{"compound": "VCr2GaO6", "space_group": "R3", "method": "MVS", "remark": "not the ground state", "theoretical E_gap [eV]": 0.31}
{"compound": "Cd5Sn3", "space_group": "P4/mmm", "method": "HSEsol", "theoretical E_gap [eV]": 0.00}
{"compound": "tetragonal Li2SrNb2O7", "space_group": "I4/mmm", "method": "PET-MAD-S 1.6 (machine-learned potential)", "average volume per atom [Å^3/atom]": 11.7, "experiment": "volume = 11.76 Å³/atom (diffraction)"}
{"compound": "tetragonal Cs2MnBr4", "space_group": "I4/mmm", "system": "at the lattice parameters of Cs2MnCl4", "method": "LDA", "net magnetization [μB per atom]": 0.69}
{"compound": "CsH5P2O8", "space_group": "P-1", "system": "-1.5% biaxial strain in the (100) plane", "method": "PBEsol", "remark": "doubtful", "hole effective mass (harmonic mean over directions) [mₑ]": 8.240}
{"compound": "tetragonal Zn4NiCuGa2", "space_group": "P4/mmm", "method": "r2SCAN", "average volume per atom [Å^3/atom]": 13.9}
{"compound": "hexagonal BaHOBr", "space_group": "P63mc", "system": "at the lattice parameters of SrHOBr", "method": "LDA", "me* [mₑ]": 0.34}
{"compound": "trigonal KInBiH", "space_group": "P3m1", "method": "rev-vdW-DF2", "formation energy from the elements [eV per atom]": -0.23}
{"compound": "monoclinic SrHOI", "space_group": "C2/m", "method": "SevenNet-l3i5 (machine-learned potential)", "lowest zone-center optical phonon frequency (negative if imaginary) [1/cm]": 38.02}
{"compound": "monoclinic ordered Ag2Si0.5Ge0.5S3", "space_group": "Cm", "system": "at 2 gigapascals", "method": "TPSS", "me* [mₑ]": 0.23}
{"compound": "orthorhombic Mn2B3", "space_group": "Cmcm", "system": "in the ferromagnetic phase", "method": "HSE06", "theoretical E_gap [eV]": 0.00}
{"compound": "trigonal V3WSi2C6", "space_group": "P3m1", "system": "P3m1-ordered, unlike-pair fraction 8%", "method": "MACE-MPA-0 (machine-learned potential)", "energy relative to the P3m1 ordering with 0% unlike pairs [meV per atom]": -7.030}